DFT results

compound, space group, system, method, remark, volume per atom [Å³/atom], experimental value
FeMg3S8, "R-3, #148", -, MACE-MPA-0 (machine-learned potential), -, 18, -
BAlPSb, Pmm2, -, PET-OMat-S (machine-learned potential), -, 19, -
PbSi5C6, "P31m, #157", -, PBE, -, 12, -
WMo7Ir5Pt3, Pm, +2% uniaxial strain along [001], r2SCAN+rVV10, -, 15, -
CdHgZnSe3, "P3m1, #156", -, MACE-MPA-0 (machine-learned potential), -, 28, -
La2AuAgAl6, "P4mm, #99", uniaxial strain ∥ [010]: -2%, PBEsol, -, 20, -
B3 lithium chloride, -, -, r2SCAN+D3(BJ), doubtful, 20, LiCl (Fm-3m): volume 17.00 Å³/atom (diffraction)
SnGe5Si2, P3m1, -0.5% uniaxial strain along [0001], PBEsol, -, 23, -